Computed values

KCaAs (P4/nmm) | r²SCAN | average volume per atom 33.3 Å3/atom
Y2Mg7 (R3m) | r²SCAN | average volume per atom 25.6 Å3/atom
LiC32O4N2H33 (P1) | r2SCAN+D4 | average volume per atom 8.4 Å3/atom
Ti25WO53 (C2) | r2SCAN+U | average volume per atom 11.3 Å3/atom
anti-bixbyite cadmium nitride, without spin polarization | r2SCAN+rVV10 | average volume per atom 15.7 Å3/atom
Al5Cr2V5O18 (P-1) | r2SCANh | average volume per atom 9.3 Å3/atom
Lu4Hf3Se12 (C2/m) | r2SCAN+D4 | average volume per atom 26.3 Å3/atom
Cs3Rb2Ti8O18 (Pm) | r²SCAN | average volume per atom 14.7 Å3/atom
Mg2PdCu (Fm-3m) | r²SCAN | average volume per atom 15.5 Å3/atom
LuNi4As2 (P42/mnm) | r²SCAN | average volume per atom 13.5 Å3/atom
LiLa4Ni (F-43m) | r²SCAN | average volume per atom 30.2 Å3/atom
Li2CaAl2O2N2 (P42/m) | HSE06 | average volume per atom 10.6 Å3/atom
BaZn3Ga2 (Cmcm) | LDA | average volume per atom 19.1 Å3/atom
rhenium ditelluride (P-1) | r2SCAN+rVV10 | average volume per atom 25.9 Å3/atom
Ba3V2S8 (C2/c) | r²SCAN | average volume per atom 26.4 Å3/atom
lead diselenide (I4/mcm) | r2SCAN+rVV10 | average volume per atom 26.8 Å3/atom
magnesium telluride (P3m1) | r2SCAN+rVV10 | average volume per atom 34.5 Å3/atom; vs experimental value: MgTe (P63mc): volume = 33.00 Å³/atom (diffraction)
CaZn2Ge2 (I4/mmm) | GGA-PBEsol | average volume per atom 18.9 Å3/atom; vs experimental value: volume = 19.23 Å³/atom (diffraction)
ScTa2AlB4 (P63/mmc) | r²SCAN | average volume per atom 11.4 Å3/atom
Zr3C2As2 (P63/mmc) | r²SCAN | average volume per atom 16.3 Å3/atom
Fe2Pt (I41/amd) | r²SCAN | average volume per atom 13.4 Å3/atom
rock-salt thorium mononitride (Fm-3m) | GGA-PBEsol | average volume per atom 16.8 Å3/atom; vs experimental value: volume = 17.07 Å³/atom (diffraction)
La2BiInN2 (P63mc) | HSE06 | average volume per atom 24.7 Å3/atom
tantalum monosulfide (I41md) | r2SCAN+rVV10 | average volume per atom 15.2 Å3/atom